DFT results

Q: What does PBE give for rhombohedral aluminum oxide (Al2O3) (R3m) (-3% (0001) biaxial strain, out-of-plane dimension fixed)?
A: The calculated minimum direct energy gap is 4.639 eV.
In the lab, unstrained Al2O3 (α (sapphire), R-3c) shows a band gap of 8.8 eV.

Q: What does HSE06 give for trigonal ordered ZnS0.5Te0.5 (P3m1)?
A: The calculated minimum direct energy gap is 1.316 eV.

Q: What does HSE06@PBE give for rhombohedral potassium bismuth telluride (KBiTe2) (R-3m) (+1.6% (0001) biaxial strain, out-of-plane dimension fixed)?
A: The calculated minimum direct energy gap is 1.686 eV.

Q: What does PBEsol give for kotoite-type Mg3B2O6 (-1.5% isotropic strain within the (010) plane)?
A: The calculated minimum direct energy gap is 5.713 eV.

Q: What does HSE06@PBE give for monoclinic lead lanthanum niobium oxide (Pb2LaNbO6) (C2/m)?
A: The calculated minimum direct energy gap is 3.197 eV.

Q: What does PBE give for rhombohedral Mg2Zn3S4Se (R3m)?
A: The calculated minimum direct energy gap is 1.758 eV.

Q: What does HSE06 give for Ge2SbAlTe5 (P3m1)?
A: The calculated minimum direct energy gap is 0.750 eV.

Q: What does PBEsol give for rhombohedral ordered Sn0.75Si0.25O2 (R-3)?
A: The calculated minimum direct energy gap is 0.996 eV.

Q: What does HSE06@PBE give for tetragonal LiOH (P4/nmm) (+2% isotropic strain within the (001) plane)?
A: The calculated minimum direct energy gap is 6.150 eV.

Q: What does GLLB-SC give for orthorhombic ordered Hf0.5Zr0.5O2 (Cmmm) (+1.5% (001) biaxial strain, out-of-plane dimension fixed)?
A: The calculated minimum direct energy gap is 6.423 eV.

Q: What does PBE0 give for cubic BAs (F-43m)?
A: The calculated minimum direct energy gap is 4.829 eV.
In experiments on it, the smallest direct gap is 4.12 eV (298 K, ellipsometry).

Q: What does PBE give for cubic ordered Sn0.5Ge2.5N4 (F-43m)?
A: The calculated minimum direct energy gap is 1.413 eV.

Task: estimate the HSE06 result for monoclinic Sn2SiGe7C10 (C2) (+0.75% [100]/[001] shear strain).
Answer: calculated minimum direct energy gap 2.191 eV

Task: estimate the HSEsol result for Ca2SbTaO6 (I4/m).
Answer: calculated minimum direct energy gap 2.573 eV

Q: What does HSE06 give for tetragonal cadmium tin zinc oxide (CdSn3Zn2O6) (P4mm)?
A: The calculated minimum direct energy gap is 1.721 eV.

Task: estimate the HSE06@PBE result for cubic cesium thallium bismuth bromide (Cs2TlBiBr6) (Fm-3m) (-2.25% (001) biaxial strain, out-of-plane dimension fixed).
Answer: calculated minimum direct energy gap 1.903 eV

Q: What does r2SCAN give for monoclinic AsP4TaO10 (Pc)?
A: The calculated minimum direct energy gap is 2.239 eV.

Q: What does TPSS give for antifluorite Be2C (uniaxial [111] strain of -2.25%)?
A: The calculated minimum direct energy gap is 4.382 eV.

Task: estimate the PBEsol result for monoclinic zirconium molybdenum oxide (ZrMoO5) (Pm).
Answer: calculated minimum direct energy gap 1.120 eV

Q: What does PBEsol give for monoclinic ordered Hf0.5Zr0.5Se2 (Pc) (using the HfVSe4 cell parameters)?
A: The calculated minimum direct energy gap is 0.535 eV.

Task: estimate the r2SCAN+D3(BJ) result for hexagonal magnesium telluride (MgTe) (P63mc) (uniaxial [11-20] strain of +1%).
Answer: calculated minimum direct energy gap 3.160 eV
As measured, unstrained MgTe (F-43m) has a band gap of 3.5 eV (quoted in the Experimental column of Table 1).

Task: estimate the PBE0 result for orthorhombic copper tantalum sulfide (CuTaS3) (Pnma) (+2.4% (001) biaxial strain, out-of-plane dimension fixed).
Answer: calculated minimum direct energy gap 2.035 eV
In experiments on unstrained CuTaS3 (Pnma), the band gap is 1.24 eV (photoluminescence).

Task: estimate the r2SCAN result for trigonal ordered Cd0.5Zn0.5Te (P3m1).
Answer: calculated minimum direct energy gap 1.257 eV

Task: estimate the GW (G0W0 from PBE) result for cubic BaTiO3 (Pm-3m).
Answer: calculated minimum direct energy gap 3.170 eV
Experimentally, it has a band gap of 3.41 eV (thermal gap from high-temperature equilibrium conductivity (above 600 C), conductivity minimum vs PO2).